Calculated properties

CoAg3 in #44 by MACE-MPA-0 (machine-learned potential) (remark: without LO-TO splitting) => ω_max(Γ) 176 cm-1
CoZrP in #216 by PET-OMat-S (machine-learned potential) (remark: without LO-TO splitting) => ω_max(Γ) 297 cm-1
rock-salt TiN in Fm-3m by DFT-LDA (remark: without LO-TO splitting) => ω_max(Γ) 554 cm-1
TeMoO6 in #99 by PET-OMAD-S (machine-learned potential) (remark: without LO-TO splitting) => ω_max(Γ) 920 cm-1
CuInSe2 in P-4m2, -1% biaxial strain in the (001) plane by WC (remark: without LO-TO splitting) => ω_max(Γ) 212 cm-1 [experiment: unstrained CuInSe2 (I-42d): highest zone-centre phonon = 212 cm⁻¹ (unpolarised far-infrared reflectivity)]
Ga2YLuO6 in #44, on the lattice of LuYAl2O6 by r2SCAN meta-GGA (remark: without LO-TO splitting) => ω_max(Γ) 831 cm-1
ScRhLi2O4 in #164 by MACE-MPA-0 (machine-learned potential) (remark: without LO-TO splitting) => ω_max(Γ) 826 cm-1
2H-tungsten diselenide in #194, +4.5% biaxial strain in the (0001) plane by PBE+D3(BJ) (remark: without LO-TO splitting) => ω_max(Γ) 291 cm-1 [experiment: unstrained WSe2 (P63/mmc): highest zone-centre phonon = 310 cm⁻¹ (resonant Raman scattering)]
Li3Sb in Fm-3m by MACE-MPA-0 (machine-learned potential) (remark: without LO-TO splitting) => ω_max(Γ) 335 cm-1
Al2GeSiO7 in #8 by MACE-MPA-0 (machine-learned potential) (remark: without LO-TO splitting) => ω_max(Γ) 1081 cm-1
Hg3MgSe2Te2 in #156 by PET-OMat-S (machine-learned potential) (remark: without LO-TO splitting) => ω_max(Γ) 256 cm-1
SnHgLiSb2 in #115 by WC (remark: without LO-TO splitting) => ω_max(Γ) 263 cm-1
FeCrSTe in #156 by SevenNet-l3i5 (machine-learned potential) (remark: doubtful: it relaxed to a cell whose proportions differ from the given one's by over 8%; without LO-TO splitting) => ω_max(Γ) 373 cm-1
TiSiO4 (titanium orthosilicate) in #65, -0.8% biaxial strain in the (010) plane by rigid-ion Morse (force field) (remark: without LO-TO splitting) => ω_max(Γ) 967 cm-1
ZrAl2BaO6 in #155 by MACE-MPA-0 (machine-learned potential) (remark: without LO-TO splitting) => ω_max(Γ) 730 cm-1
VN (vanadium nitride) in #194, -1% biaxial strain in the (0001) plane by PET-OMat-S (machine-learned potential) (remark: without LO-TO splitting) => ω_max(Γ) 654 cm-1